DFT results

When the (111) facet of ZrPbO₄ in P2₁2₁2 is calculated with r2SCAN, the surface energy σ is 1.2 J/m2.
When SnNiCuAgO₄ in P2/m is calculated with r2SCAN, the theoretical Eg is 0.5 eV.
When MoCu₂O₅ in C2/m (gap: HSE06, wavelength: 532, pitch: 239, height: 266) is calculated with an index that was given by hand (remark: with an index that was given by hand), the flat-lens zone efficiency at λ = 532 nm is 37.7 %, the optical constant n of the film at a wavelength of 532 nm is 2.20 and the extinction coefficient κ of the film at a wavelength of 532 nm is 0.00.
When Co₄Mn₃Ge in I4/mmm is calculated with r2SCAN, the theoretical Eg is 0.0 eV.
When melilite-type ZnBa₂Ge₂OS₆ (wavelength: 400, thickness: 2000, diameter: 80, bias: 5, gap: HSE06, bands: semilocal) is calculated with a photodiode's simulation (drift-diffusion, with HSE06's gap and AMSET on r2SCAN's bands), the QE (λ = 400 nm) is 0.00 % and the η × f_3dB is 0.00 GHz.
We ran r2SCAN+rVV10 on 1T-ZrSe₂ in P-3m1 and found that its theoretical density is 5.38 g/cc, its energy above the lowest-energy combination of other phases is -127 meV atom⁻¹ and its atomization energy per atom is 5.36 eV per atom. Experiment gives it a density of 5.48 g/cm³ (hexagonal) and a cohesive energy of 5.09 eV per atom (heats of formation).
We ran r2SCAN on zinc-blende MgSe and found that its ε_inf is 4.24, its wavenumber of the lowest optical phonon at the Γ point is 274 1/cm and its top of the phonon spectrum at Γ with the LO–TO correction applied is 343 1/cm. In experiments on MgSe (rock salt, Fm-3m), the electronic permittivity is 5.9.
When ZnMg₂S₃ in Cc is calculated with ensemble Monte Carlo (on r2SCAN's valleys corrected by HSE06), the percentage fall in electron velocity from its maximum on doubling the field is 22 %, the maximum electron drift velocity is 1.73 10⁷ cm/s, the field required for 90% of maximum electron velocity is 98 kV/cm, the electron drift mobility in the field direction from Monte Carlo simulation is 320 cm²/(V s), the field E_peak of maximum electron drift velocity is 140 kV/cm and the average electron energy at 100 kV/cm is 0.129 eV.
We ran r2SCAN+rVV10 on InCu₂BSe₄ in I-4 and found that its electron DOS mass is 0.12 m_e, its hole DOS mass is 2.95 m_e, its minimum interband spacing to the next-higher band over near-edge electron states is 1.05 eV, its minimum directional electron effective mass is 0.12 m_e, its effective electron mass mn* in the direction of largest mass is 0.15 m_e and its energy separation between the CBM and the opposite-spin conduction band edge is 0.00 eV.
We ran GW (G0W0 from r2SCAN) on MoTe₂ in P6₃/mmc (start: r²SCAN) and found that its theoretical Eg is 0.8 eV. In experiments on MoTe2 (P63/mmc), the band gap is 1.0 eV (2H).
When the (110) facet of eta-Co₃W₃N is calculated with r2SCAN, the surface energy σ is 3.0 J/m2.
When ordered In₀.₂₅Al₀.₇₅P in P-43m (carriers: holes) is calculated with a model fitted to full electron-phonon transport (PBEsol, on bands fitted to HSE06's, with spin-orbit coupling), the optimal orientation-averaged p-type S²σ from a model fitted to full e-ph matrix elements is 22 μW/(cm K²).
When Ag₂SiS₃ in P2₁/c is calculated with HSE06, the theoretical direct gap Eg^dir is 2.72 eV.
We ran HSE06 on CuBaSF in P4/nmm and found that its theoretical direct gap Eg^dir is 2.83 eV, its theoretical density is 5.45 g/cc and its energy above the lowest-energy combination of other phases is -8 meV atom⁻¹. In the lab, it shows a band gap of 3.2 eV (optical measurement).
When the (10-13) facet of MoHfN₂ in P6₃/mmc is calculated with r2SCAN, the surface energy σ is 0.3 J/m2.
When interstitial O in A15 Nb3Sn in Pm-3n is calculated with r2SCAN, the binding energy (BE) of one additional O atom is 3.04 eV, the effective volume of one added oxygen atom is 10.1 Å³ and the change in total magnetic moment of the cell on adding one O atom is -7.42 Bohr magnetons.
We ran r2SCAN on La3GdO in Pm-3m (remark: without scattering by electrons or spins; metallic, and in good metals electrons carry most of the heat; the lattice part leaves out scattering by electrons, so may be too high) and found that its Wiedemann–Franz estimate of the electron thermal conductivity in PBEsol at 300 K is 16.00 W/(m·K), its lattice thermal conductivity along the a axis at 300 K from the Boltzmann transport equation with r2SCAN is 7.17 W/(m·K), its r2SCAN lattice thermal conductivity κL in the b direction at 300 K from the phonon Boltzmann equation is 7.17 W/(m·K), its lattice thermal conductivity κL in the c direction at 300 K from the phonon BTE with the r2SCAN functional is 7.17 W/(m·K), its r2SCAN-BTE orientationally averaged lattice thermal conductivity at 300 K in the isotopically pure limit is 7.34 W/(m·K) and its largest eigenvalue of κ_lat (r2SCAN, phonon BTE, T = 300 K) is 7.17 W/(m·K).
When ordered In₁.₅Al₀.₅O₃ in R-3 is calculated with HSE06, the volume per atom is 12 Å³ per atom.
When ZnAl2Te4 in I-4 is calculated with r2SCANh (remark: without LO-TO splitting), the maximum zone-center phonon frequency (no LO-TO splitting) is 330 1/cm.
We ran r2SCAN on ordered Cd₀.₂Zn₀.₈Te in I-4 (temperature: 300) and found that its lattice thermal conductivity κL in the c direction at 300 K from the phonon BTE with the r2SCAN functional is 7.52 W/(m·K) and its lattice thermal conductivity enhancement on isotopic purification at 300 K (r2SCAN) is 2.17 %.
When Sc2TeO6 in P42/mnm (temperature: 300, grain: 20) is calculated with r2SCAN, the lattice thermal conductivity κL in the c direction at 300 K from the phonon BTE with the r2SCAN functional is 18.80 W/(m·K).
We ran r2SCAN on Pt₂TlS₃ in P-3m1 and found that its net spin moment is 0.0 μB per atom.
When LaCuOTe in P4/nmm is calculated with r2SCAN, the formation energy is -2.1 eV per atom.
We ran HSE06 on AlSiTe in R-3m and found that its theoretical direct gap Eg^dir is 2.17 eV, its theoretical density is 3.52 g/cc and its energy above the lowest-energy combination of other phases is 7 meV atom⁻¹.